With r²SCAN, we obtain for Pt6CoFe (#225) a calculated band gap of 0.00 eV.

With r²SCAN+D3(BJ), we obtain for ordered FeS0.5Te0.5 (#99) a calculated band gap of 0.00 eV.

With sX-LDA, we obtain for a (010)-oriented KGeF3 surface (#11) (thickness t = 11.2 Å) a calculated band gap of 5.04 eV.

With HSE12s, we obtain for a (11-20)-oriented SnYCsCl6 surface (#149) (thickness t = 3.6 Å) a calculated band gap of 3.94 eV.

With HSE06, we obtain for a (001)-oriented Ni2Mn3 surface (#123) (thickness t = 7.6 Å) a calculated band gap of 0.00 eV.

With LDA, we obtain for L12 NbRu3 (Pm-3m) a calculated band gap of 0.00 eV. As measured, NbRu3 (phase not stated) has a band gap of 0 eV (a metal, no gap).

With LDA (VWN), we obtain for Sr5BaN3H3 (#157) a calculated band gap of 1.82 eV.

Calculations on ordered InP0.2As0.6Sb0.2 (#44) with TM yield a calculated band gap of 0.00 eV.

With optPBE-vdW, we obtain for Ag3Co7 (#38) a calculated band gap of 0.00 eV.

With LDA, we obtain for a (001)-oriented Mo2Nb2Zr surface (#63) (thickness t = 7.0 Å) a calculated band gap of 0.00 eV.

With TPSS, we obtain for OsGe (#198) a calculated band gap of 0.38 eV.

Calculations on Cd2Zn4Ba5 (#38) with PBEsol yield a calculated band gap of 0.00 eV.

With HSE06, we obtain for Zn2NiSc3 (#65) a calculated band gap of 0.00 eV.

With HSE06, we obtain for a (101) film of Sr2Ag (about 10 Å thick, with In for the outermost Sr) a calculated band gap of 0.00 eV.

Calculations on a (101)-oriented Mo2Ta5 surface (#139) (thickness t = 9.6 Å) with HSE06 yield a calculated band gap of 0.00 eV.

With PBEsol+DMFT, we obtain for BiTi (#129) a calculated band gap of 0.00 eV.

With HSE06, we obtain for In2Te (#12) a calculated band gap of 0.00 eV.

With HSE06, we obtain for HgLi2SiSe4 (#121) a calculated band gap of 2.20 eV.

With HSE06, we obtain for a (311) film of NiSi2 (about 15 Å thick) a calculated band gap of 0.00 eV.

With HSE06, we obtain for the (010) surface of Au2SnBi2 (P21/m) (8.6 Å film) a calculated band gap of 0.00 eV.

Calculations on Al3Cu2Ta3 (#156) with PBEsol yield a calculated band gap of 0.00 eV.

With r²SCAN+rVV10, we obtain for Cu3Ni (#59) a calculated band gap of 0.00 eV. Experiment gives Cu0.75Ni0.25 (alloy, Fm-3m) a band gap of 0 eV (metallic, no gap).

With LDA, we obtain for a 2D slab of scandium sesquisulfide (#164) (2-layer stack) a calculated band gap of 1.73 eV. Measurements on Sc2S3 (Fddd) find an optical gap of 2.53 eV (at an unstated temperature, by diffuse reflectance, on a powder).

Calculations on the (110) surface of CoNi2Cu (P4/mmm) (3.5 Å film) with PBEsol+SOC yield a calculated band gap of 0.00 eV.